Computed values

[EV93] LuTlPo₂ (R-3m, no. 166): computed bandgap energy = 0.67 eV
[PBEsol] PrAlH₆(11-20) surface (R-3m, no. 166), 15.7 Å thick film: largest single-site spin moment (m_max) = 1.846 μB
[r2SCAN+SOC] WTiSi₂C₄(11-20) surface (P3m1, no. 156), 7.9 Å thick film: density of states N(E) averaged over approximately E_F ± 0.2 eV = 0.268 states/eV per atom
[r2SCAN+SOC] Pt₃Al₂(0001) surface (P6₃/mmc, no. 194), 6.5 Å thick film: work function φ = 4.84 eV
[MACE-MPA-0 (machine-learned potential)] Ag₆Cu₃Al₂In (C2/m, no. 12): K_0 = 92 GPa
[HSE06] alpha-PbO2-type GeO₂, platinum on the germanium site (Pt_Ge), 1 in every 16 substituted: substitution energy E_sub = 3.67 eV
[PBEsol] Ba₃HfSn₂O₉ (P-3m1, no. 164), indium on the tin site (In_Sn), 1 in every 6 substituted: largest single-site spin moment (m_max) = 0.058 μB
[revTPSS] TiSnPt2S8 (P2/m), neutral S-on-Pt antisite (site 2 of 2), 24-atom cell, from the pure elements (remark: doubtful: it includes the strain energy of another functional's geometry): ΔE_f = 2.53 eV
[LDA] ordered GaTe₀.₅Se₀.₅ (P-6m2, no. 187), neutral gallium monovacancy (V_Ga) (next to 1 Ga and 3 Se), supercell size: 32 atoms (remark: doubtful: the moment doesn't fit the electron count, so bands are partly filled on this k-mesh): computed highest occupied to lowest unoccupied eigenvalue gap = 0.000 eV
[PET-MAD-S 1.6 (machine-learned potential)] Ti2SnN (R3m): formation enthalpy = -1.20 eV per atom
[HSE06] ZrNb₂C₃(010) surface (Immm, no. 71), 9.0 Å thick film: computed bandgap energy = 0.00 eV
[PBEsol+SOC] UFe₄Al₈ (C2/m, no. 12): density of states N(E) averaged over approximately E_F ± 0.4 eV = 0.927 states/eV per atom, largest single-site spin moment (m_max) = 1.306 μB, maximum absolute m_orb over all atomic sites = 1.232 μB [measured: UFe4Al8 (I4/mmm): ordered moment = 1.08 μB (for Fe, the antiferromagnetic component of a canted Fe moment, at 4.2 K, by neutron diffraction, on a single crystal)]